How well do first-principles methods describe Cs4U3Mo3O20 (P1)?

Volume. Calculations give 19.23 Å³/atom with r²SCAN and 19.68 Å³/atom with HSE. In the lab it is 18.76 Å³/atom (diffraction).